{"compound": "cubic GaLaO3", "space_group": "Pm-3m", "measured": "GaLaO3 (Pnma): bulk modulus = 165 GPa (second-order Birch-Murnaghan fit to published V-P data)", "method": "r2SCAN", "compression modulus [GPa]": 200}
{"compound": "monoclinic BiBaO3", "space_group": "C2/m", "measured": "bulk modulus = 157 GPa (high-pressure X-ray diffraction)", "method": "r2SCAN", "compression modulus [GPa]": 119}
{"compound": "orthorhombic FeMnB2", "space_group": "Amm2", "method": "r2SCAN", "compression modulus [GPa]": 239}
{"compound": "rhombohedral CuRh2Ba", "space_group": "R-3m", "method": "r2SCAN", "compression modulus [GPa]": 101}
{"compound": "monoclinic C14H12O3N4", "space_group": "P21", "method": "r²SCAN+D4", "compression modulus [GPa]": 18}
{"compound": "pyrochlore Ru2Hg2O7", "method": "r2SCAN", "compression modulus [GPa]": 182}
{"compound": "rock-salt CsF", "space_group": "Fm-3m", "measured": "bulk modulus = 23.5 GPa (rock-salt)", "method": "r²SCAN+rVV10", "compression modulus [GPa]": 29}
{"compound": "trigonal Mg2BaP2", "space_group": "P-3m1", "method": "r²SCAN+rVV10", "compression modulus [GPa]": 56}